DFT results

With DFT (LDA), we obtain for monoclinic BiPbPd₅ (#8) a volume of 16.7 Å3/atom. Calculations on the (022̄1) face of rhombohedral CdSnTe₂ (#160) with r2SCAN+rVV10 yield a specific surface energy of 0.34 J m-2. Calculations on cubic O₃RbW (#221) with r2SCAN+rVV10 yield a shear modulus G of 146 GPa and an elastic modulus (E) of 361 GPa. Calculations on the (130) surface of Y6Ni3Rh3Bi4Sb2 (Pmm2) (no spin) with DFT (r2SCAN) yield a specific surface energy of 1.09 J m-2. Calculations on monoclinic MgN₂W (#11) with hybrid DFT (HSE06) yield a density of 9.91 g cm⁻³ and a signed distance to the hull of all other phases (positive above) of 268 meV/atom. With DFT (r2SCAN), we obtain for the (211) face of G-phase Pd₁₆Si₇Zr₆ a specific surface energy of 1.92 J m-2. Calculations on triclinic Bi₂Ca₇S₁₀ (#1) with G0W0 with spin-orbit coupling yield a calculated band gap Eg of 2.45 eV. With DFT (r2SCAN), we obtain for the (211) face of orthorhombic B₂FeW₂ (#71) a specific surface energy of 3.08 J m-2. Calculations on tetragonal Ca₃Lu₈O₁₆Sr (#115) with DFT (r2SCAN) yield a net spin moment of 0.00 Bohr magnetons per atom. With a learned potential, quasi-harmonic to first order, on a structure that the potential relaxed and DFT didn't, we obtain for tetragonal BiLu₂O₂ (#139) an average linear thermal expansion coefficient at 300 K (machine-learning potential) of 11.7 ppm/K, a mean αL (ML potential, 300–1000 K) of 12.4 ppm/K, a mean Grüneisen constant at 300 K using a machine-learned force field of 1.48, an αV KT (300 K, ML potential) of 2.78 MPa/K, an a-axis CTE at 300 K (MLIP) of 11.5 ppm/K and an αb (300 K, MLIP) of 11.5 ppm/K. With DFT (r2SCAN), we obtain for the (110) surface of Nb38WO40 (P4) a specific surface energy of 1.68 J m-2. With hybrid DFT (HSE06), we obtain for orthorhombic tellurium(VI) oxide (TeO₃) (#62) a calculated band gap Eg of 3.01 eV. When TeO3 (VF3-type rhombohedral (phase I, beta-TeO3), R-3c) is measured, the band gap is 3.25 eV (powder).